DFT results

According to HSE06, the neutral point defect V_Ge (site 6 of 6) in ordered Sn0.125Ge0.75Si0.125 (space group Cm) (32-site supercell) has a theoretical maximum gap around the Fermi energy of 0.393 eV and a theoretical energy gap between occupied and unoccupied states of 0.393 eV.
At the HSE06+D3(BJ) level, HfPtS4 (space group P-3m1) shows a theoretical maximum gap around the Fermi energy of 1.350 eV and a theoretical energy gap between occupied and unoccupied states of 1.350 eV.
According to RS-DDH, ScAgCr2O8 (space group I-4m2) has a theoretical maximum gap around the Fermi energy of 1.990 eV and a theoretical energy gap between occupied and unoccupied states of 1.990 eV.
At the rVV10 level, the point defect Si_P in alpha-CuP2O4H4 (doped with 25% silicon) shows a theoretical maximum gap around the Fermi energy of 3.397 eV and a theoretical energy gap between occupied and unoccupied states of 0.000 eV.
According to r2SCAN+rVV10, the point defect In_Tl (next to 3 F and 3 O) in Tl3TeO3F3 (space group R3) (substituted fraction x = 1/9) has a theoretical maximum gap around the Fermi energy of 1.470 eV and a theoretical energy gap between occupied and unoccupied states of 1.470 eV.
According to HSE06, the point defect Sb_Mg (site 1 of 2) in ordered Mg0.75Cd0.25O (space group Pmn2_1) (substituted fraction x = 1/12) has a theoretical maximum gap around the Fermi energy of 2.377 eV and a theoretical energy gap between occupied and unoccupied states of 0.000 eV.
According to DSH, the neutral point defect Cu_i in K4CdBr6 (space group R-3c) (44-site supercell) has a theoretical maximum gap around the Fermi energy of 3.658 eV, a theoretical energy gap between occupied and unoccupied states of 2.171 eV, a M_tot per cell of 1 μB and a largest atomic spin magnetic moment of 0.347 μB.
At the HISS+SOC level, the neutral point defect P_Ga (site 2 of 4) in Ga4AlP3Sb2 (space group Cm) (30-site supercell) (remark: doubtful: the step to a band edge, which was taken from another method's bands, may not hold here) shows a theoretical maximum gap around the Fermi energy of 1.139 eV and a theoretical energy gap between occupied and unoccupied states of 1.139 eV.
According to DD-RSH-CAM, Sn3O4 (space group P21/c) has a theoretical maximum gap around the Fermi energy of 2.799 eV and a theoretical energy gap between occupied and unoccupied states of 2.799 eV. Experiment gives Sn3O4 (P21/c) a band gap of 2.46 eV (powder, nanostructure, UV-vis diffuse reflectance).
At the r²SCAN level, Pb7Se3Te4 (space group Cm) shows a theoretical maximum gap around the Fermi energy of 0.832 eV and a theoretical energy gap between occupied and unoccupied states of 0.832 eV.
At the M06-2X level, the point defect Cd_Zn in ZnTiF6 (space group R-3) (substituted fraction x = 1/4) shows a theoretical maximum gap around the Fermi energy of 10.65 eV and a theoretical energy gap between occupied and unoccupied states of 10.65 eV.
At the PBE0-1/3 level, the neutral point defect V_O (site 2 of 4) in BaThP2O8 (space group C2/c) (48-site supercell) shows a theoretical maximum gap around the Fermi energy of 6.827 eV and a theoretical energy gap between occupied and unoccupied states of 6.827 eV.